| formula | symmetry | case | measured | method | result |
|---|---|---|---|---|---|
| V2Ti3Si4 | P2_1/c, no. 14 | - | - | DFT (PBEsol) | density of states within about 0.4 eV of the Fermi level 0.521 states/eV per atom |
| HfIr6Sn | Cmmm, no. 65 | Cmmm site ordering | - | DFT (r2SCAN) | density of states within about 0.4 eV of the Fermi level 0.739 states/eV per atom; energy relative to the P4/mmm order 25.17 meV/atom |
| ZrNb6C2N5 | Imm2 | - | - | r²SCAN+SOC | density of states within about 0.4 eV of the Fermi level 0.410 states/eV per atom |
| Sn4S5Se2Te | P3m1, no. 156 | - | - | SOGGA | density of states within about 0.4 eV of the Fermi level 0.162 states/eV per atom |
| D024 TiPt3 | - | (10-10) biaxial strain, ε_∥ = +1.5%, ε_⊥ = 0 | - | DFT (r2SCAN) | density of states within about 0.4 eV of the Fermi level 0.520 states/eV per atom; mean in-plane stress, positive in tension 8.207 GPa |
| potassium cobalt fluoride | P4/mmm, no. 123 | -0.75% uniaxial deformation along [001] | unstrained KCoF3 (P4/mmm): ordered moment 3.33 μB (powder, for Co, neutron diffraction) | DFT (PBEsol) | density of states within about 0.4 eV of the Fermi level 0.696 states/eV per atom; largest spin moment on one atom 2.630 μB; energy relative to the unstrained cell 0.391 meV/atom; uniaxial stress, positive in tension -0.898 GPa |
| Pb5Se5Te | C2/m, no. 12 | - | - | DFT (PBEsol) | density of states within about 0.4 eV of the Fermi level 0.569 states/eV per atom |
| NpSi | P2_1/m, no. 11 | +4.5% isotropic strain within the (100) plane | - | DFT (PBEsol) | density of states within about 0.4 eV of the Fermi level 2.308 states/eV per atom; largest spin moment on one atom 3.324 μB; energy relative to the unstrained cell 44.27 meV/atom; mean in-plane stress, positive in tension 7.213 GPa |